First-principles data

PBE gives In6S7 [P21/m] a cell parameter a of 9.255 Å, a unit cell dimension b of 3.946 Å, a length of lattice vector c of 17.595 Å and a ∠(a, c) of 102.23 deg. In the lab, it shows a = 9.088 Å (on the paper's own axes).
LAK predicts that paramelaconite (Cu$_{4}$O$_{3}$) has a cell parameter a of 5.923 Å and a length of lattice vector c of 9.949 Å. In experiments on Cu4O3 (I41/amd), a = 5.837, c = 9.932 Å (paramelaconite).
LDA predicts that cotunnite-type strontium dihydride [Pnma] has a cell parameter a of 6.150 Å, a unit cell dimension b of 3.761 Å and a length of lattice vector c of 7.123 Å. Measurements on it find a = 6.361, b = 3.857, c = 7.303 Å (293 K, diffraction, on the paper's own axes).
r²SCAN predicts that defect chalcopyrite HgIn2Te4 [I-4] has a cell parameter a of 6.354 Å and a length of lattice vector c of 12.568 Å. Experiment gives HgIn2Te4 (I-4) a = 6.186, c = 12.37 Å (defect chalcopyrite (uncertain), 298 K).